Task: estimate the MACE-MPA-0 (machine-learned potential) result for ordered In0.5Ga0.5Se (P4/mmm, #123).
Answer: formation energy -0.4 eV per atom

Q: What does DFT-PBE give for PbCaSb4O12 (P-31m)?
A: The formation energy is -1.4 eV per atom.

Task: estimate the DFT-PBEsol result for Mg6S4SeTe (P3m1, #156).
Answer: formation energy -1.3 eV per atom

Task: estimate the PET-OMat-S (machine-learned potential) result for HfCrAlC (P63mc).
Answer: formation energy -0.4 eV per atom

Task: estimate the WC result for HfPbBa2O6 (P4/mmm, #123) (remark: doubtful: it includes the strain energy of another functional's geometry).
Answer: formation energy -2.6 eV per atom

Q: What does MACE-MPA-0 (machine-learned potential) give for NbTaSc2O8 (Immm, #71)?
A: The formation energy is -3.2 eV per atom.

Q: What does rev-vdW-DF2 give for AlB2N3 (P-3m1, #164)?
A: The formation energy is -0.6 eV per atom.

Task: estimate the PET-OMat-S (machine-learned potential) result for VMnAsSb (P3m1, #156).
Answer: formation energy -0.1 eV per atom

Q: What does DFT-PBE give for TiTaCSi (R3m)?
A: The formation energy is -0.6 eV per atom.

Q: What does r2SCAN+D3(BJ)-ATM give for LaVTe4 (P2/m) (remark: doubtful: it includes the strain energy of another functional's geometry)?
A: The formation energy is -0.8 eV per atom.

Task: estimate the PET-OMat-S (machine-learned potential) result for NiNbGe2Si2 (C2, #5).
Answer: formation energy 0.0 eV per atom

Task: estimate the DFT-PBEsol result for KLaSn2O6 (P4/mmm) (started as Cm).
Answer: formation energy -2.2 eV per atom

Task: estimate the rev-vdW-DF2 result for SnCdSe2 (P4/nmm, #129).
Answer: formation energy -0.2 eV per atom

Task: estimate the PET-OMAD-S (machine-learned potential) result for SnSi5C4Ge2 (P3m1).
Answer: formation energy 0.3 eV per atom

Q: What does MACE-MPA-0 (machine-learned potential) give for AuCs2AsI6 (P4/mmm, #123)?
A: The formation energy is -0.9 eV per atom.

Task: estimate the DFT (LDA) result for TiZrHfO6 (P3m1, #156).
Answer: formation energy -3.6 eV per atom

Q: What does DFT-PBE give for Co2Pt3Ni3 (Pmmm) (remark: doubtful: it includes the strain energy of another functional's geometry)?
A: The formation energy is -0.1 eV per atom.

Q: What does PET-OMAD-S+D3(BJ) (machine-learned potential) give for Ga8N5P3 (P3m1)?
A: The formation energy is -0.4 eV per atom.

Task: estimate the SevenNet-l3i5 (machine-learned potential) result for NbTaO5 (Pmn21, #31).
Answer: formation energy -2.7 eV per atom

Q: What does rev-vdW-DF2 give for w-BN (P63mc, #186)?
A: The formation energy is -1.3 eV per atom.
In the lab, BN (P63mc) shows a formation enthalpy of -263.2 kJ/mol (powder, 298.15 K, fluorine bomb calorimetry).

Q: What does DFT-PBEsol give for Al2RhIr (P4/mmm, #123)?
A: The formation energy is -1.0 eV per atom.

Task: estimate the DFT-PBE result for HgZn2PBi (P4mm) (remark: doubtful: it includes the strain energy of another functional's geometry).
Answer: formation energy 0.1 eV per atom

Task: estimate the DFT-PBEsol result for half-Heusler NiLuSb.
Answer: formation energy -0.9 eV per atom

Q: What does DFT-PBEsol give for NiAs-type MgS?
A: The formation energy is -1.5 eV per atom.
As measured, MgS (Fm-3m) has a formation enthalpy of -334 kJ/mol (293 K).

Q: What does DFT-PBEsol give for Nb2Li16N8O (R-3, #148)?
A: The formation energy is -1.1 eV per atom.

Task: estimate the DFT-r2SCAN result for AuLi5Cl6 (C2/m, #12) (remark: doubtful: it includes the strain energy of another functional's geometry).
Answer: formation energy -1.7 eV per atom

Task: estimate the DFT-PBE result for rock-salt NbC (Fm-3m) (remark: doubtful: it includes the strain energy of another functional's geometry).
Answer: formation energy -0.6 eV per atom
Measurements on it find a formation enthalpy of -139.8 kJ/mol (fcc, 298 K).

Q: What does DFT (LDA) give for NiCoFe (P3m1, #156) (remark: doubtful: it includes the strain energy of another functional's geometry)?
A: The formation energy is 0.0 eV per atom.

Q: What does DFT (LDA) give for Pt3ISn2N (R3m) (remark: doubtful: it includes the strain energy of another functional's geometry)?
A: The formation energy is 0.0 eV per atom.

Task: estimate the MACE-MPA-0 (machine-learned potential) result for CoCsCl3 (R-3m, #166) (remark: not the ground state).
Answer: formation energy -1.3 eV per atom

Task: estimate the DFT-PBE result for Ge2Al2O5 (P-3m1, #164) (remark: doubtful: it includes the strain energy of another functional's geometry).
Answer: formation energy -1.7 eV per atom

Q: What does DFT-PBEsol give for In3N2Sb (Imm2, #44)?
A: The formation energy is 0.1 eV per atom.